Simulation summary

Formula; Space group; Method; Remark; Calculated band gap [eV]; experiment
TiSnCl6; R-3, no. 148; HSE06; -; 1.91; -
Sr2SiO4; C2/c, no. 15; HSE06; -; 5.77; -
Ge5Si; Pbam; r2SCANh; -; 1.01; -
AgPa3N4S2; R3m, no. 160; HSE06; -; 2.39; -
HgGa2SiP4; I-42m, no. 121; HSE06; -; 2.09; -
AgScOSe; P4/nmm, no. 129; HSEsol; -; 1.91; -
antifluorite Li2S; -; r²SCAN; -; 3.88; -
Ag2ZnGeTe4; I-4, no. 82; HSE06; -; 0.86; -
BaHfTe3; Pnma, no. 62; r2SCANh; -; 0.50; -
TlBiTe2; Fd-3m, no. 227; r2SCAN+rVV10; without spin-orbit coupling; 0.62; -
fluorite-type RaF2; -; PBE0; -; 8.65; -
MnV2O6; P42/mnm; r2SCANh; -; 1.12; MnV2O6 (C2/m): band gap = 1.31 eV (powder, diffuse reflectance)
HgAl2O4; Fd-3m; HSE06; -; 2.92; -
BaCaSn2Te2O12; P312; HSE06; -; 4.59; -
GaAl4N5; R3m, no. 160; HSE06; -; 4.66; -
Cs2RbSrSiS4Br; P2_1/c, no. 14; HSE06; -; 4.24; -